DFT results

As₂Sb (space group C2/m, #12) / r2SCAN+rVV10 / formation energy per atom: 0.0 eV atom⁻¹
PoS (space group P1, #1) / r2SCAN+rVV10 / formation energy per atom: 0.0 eV atom⁻¹
ScCo0.5Pt0.5Si (space group Pnma), random alloy / r²SCAN / formation energy per atom: -1.0 eV atom⁻¹
CaAl₂Ga₂O₇ (space group C2/c, #15), randomly substituted solid solution / r²SCAN / formation energy per atom: -2.8 eV atom⁻¹
Sb₁.₅₃₃Bi₀.₄₆₇Te₃ (space group R3̄m, #166), randomly substituted solid solution / r2SCAN+rVV10 / formation energy per atom: -0.2 eV atom⁻¹
SbTe (space group P-3m1) / r2SCAN+rVV10 / formation energy per atom: -0.1 eV atom⁻¹
CoRuMnSn (space group Fm-3m), random alloy / r²SCAN / formation energy per atom: -0.1 eV atom⁻¹
Cu2BeSiS4 (space group I-42m) / r²SCAN / formation energy per atom: -0.7 eV atom⁻¹
Rh₀.₃₆₇Al₀.₆₃₃P (space group F4̄3m, #216), randomly substituted solid solution / r²SCAN / formation energy per atom: -0.5 eV atom⁻¹
Nb3Te0.75Pt0.25 (space group Pm-3n), random alloy / r²SCAN / formation energy per atom: -0.3 eV atom⁻¹
AgAuCe (space group P6̄m2, #187) / r²SCAN / formation energy per atom: -0.5 eV atom⁻¹
Ag₀.₃₇₅Cu₀.₆₂₅GaSe₂ (space group I4̄2d, #122), randomly substituted solid solution / r²SCAN / formation energy per atom: -0.6 eV atom⁻¹
AgGa0.5Rh0.5O2 (space group R-3m), random alloy / r²SCAN / formation energy per atom: -1.1 eV atom⁻¹
Ti₀.₅V₀.₅O₂ (space group Pmma, #51), randomly substituted solid solution / r2SCAN+U (remark: The cell didn't keep the structure that is given, since the atoms of one kind of site moved 0.16 Å together, so its values are those of a distorted form) / formation energy per atom: -2.9 eV atom⁻¹
Hf₀.₅Nb₀.₅B₂ (space group P6/mmm, #191), randomly substituted solid solution / r²SCAN / formation energy per atom: -0.9 eV atom⁻¹
Pm2Ni3OsGe4 (space group P-4m2) / r²SCAN / formation energy per atom: -0.7 eV atom⁻¹
Ba4Mo3O10 (space group I4/mmm) / r²SCAN / formation energy per atom: -2.7 eV atom⁻¹
1T-S₂Zr (space group P3̄m1, #164) / r2SCAN+rVV10 / formation energy per atom: -1.8 eV atom⁻¹; vs experiment: formation enthalpy = -135.3 kcal/mol, or -1.956 eV/atom (298 K)
Mn₀.₁₃₃Al₀.₈₆₇As (space group F4̄3m, #216), randomly substituted solid solution / r²SCAN / formation energy per atom: -0.5 eV atom⁻¹
BAs₀.₆₃₁P₀.₃₆₉ (space group F4̄3m, #216), randomly substituted solid solution / r²SCAN / formation energy per atom: -0.2 eV atom⁻¹
Mn₀.₂₅Be₀.₇₅Se (space group F4̄3m, #216), randomly substituted solid solution / r²SCAN / formation energy per atom: -0.9 eV atom⁻¹
CaTi₀.₃₇₅V₀.₆₂₅O₃ (space group Pnma, #62), randomly substituted solid solution / r2SCAN+U / formation energy per atom: -3.1 eV atom⁻¹
Ba₂Sn₀.₈₈₉Zr₀.₁₁₁O₄ (space group I4/mmm, #139), randomly substituted solid solution / r²SCAN / formation energy per atom: -2.7 eV atom⁻¹
Pd₀.₅Mn₀.₅NiAs (space group P6̄2m, #189), randomly substituted solid solution / r²SCAN / formation energy per atom: -0.3 eV atom⁻¹
GdSc₀.₃₇₅Ti₀.₆₂₅O₃ (space group Pnma, #62), randomly substituted solid solution / r2SCAN+U / formation energy per atom: -3.7 eV atom⁻¹
CrFe₂Rh (space group I4/mmm, #139) / r²SCAN / formation energy per atom: 0.0 eV atom⁻¹
cubic perovskite O₃PbZr / r²SCAN / formation energy per atom: -2.7 eV atom⁻¹
Sr2Ru0.733Rh0.267O4 (space group I4/mmm), random alloy / r²SCAN / formation energy per atom: -2.3 eV atom⁻¹
Bi2Te2.667Se0.333 (space group R-3m), random alloy / r2SCAN+rVV10 / formation energy per atom: -0.3 eV atom⁻¹
AgCuInGaSe4 (space group I-4) / r2SCAN+rVV10 / formation energy per atom: -0.5 eV atom⁻¹
chalcopyrite CuS₂Tl / r²SCAN / formation energy per atom: -0.3 eV atom⁻¹; vs experiment: formation enthalpy = -93.59 kJ/mol, or -0.2425 eV/atom (298 K, EMF with Cu4RbCl3I2 solid electrolyte)
Ca₀.₂₅Gd₀.₇₅TiO₃ (space group Pnma, #62), randomly substituted solid solution / r2SCAN+U / formation energy per atom: -3.5 eV atom⁻¹